Crystal & Space group & experiment & Functional & Formation energy [eV per atom] \\
\hline
ErMoO$_4$Br & P$\bar{1}$, triclinic & - & DFT (r2SCAN) & -2.66 \\
Nb$_5$Ge & Cmmm, orthorhombic & - & BEEF-vdW & -0.14 \\
Ti$_3$MoC$_3$ & Cmcm, orthorhombic & - & DFT (PBEsol) & -0.72 \\
BaCu$_2$Te$_2$ & Pnma, orthorhombic & - & DFT (r2SCAN) & -0.86 \\
TlNdS$_2$ & R$\bar{3}$m, rhombohedral & - & r2SCAN+rVV10 & -1.69 \\
MgV2O5 & Cmcm & - & DFT (r2SCAN) & -2.73 \\
Gd$_2$Pd$_2$In & P4/mbm, tetragonal & - & DFT (r2SCAN) & -0.87 \\
Ba4Ir6O19 & I23 & - & DFT (r2SCAN) & -1.57 \\
Mg$_4$RuIn$_8$Sn$_3$As$_{16}$ & I$\bar{4}$m2, tetragonal & - & HSEsol & -0.30 \\
rock-salt MnO & Fm-3m & formation enthalpy -385.2 kJ/mol (powder, tabulated thermochemical value) & DFT (r2SCAN) & -1.87 \\
brownmillerite C2A & - & Ca2Al2O5 (phase not stated): formation enthalpy -707 kcal/mol (298 K) & hybrid DFT (HSE06) & -3.13 \\
LaCO & C2/m, monoclinic & formation enthalpy -1339 kJ/mol for La2O2C2 (CO equilibrium pressure over La2O3 + C) & r2SCAN+rVV10 & -2.15 \\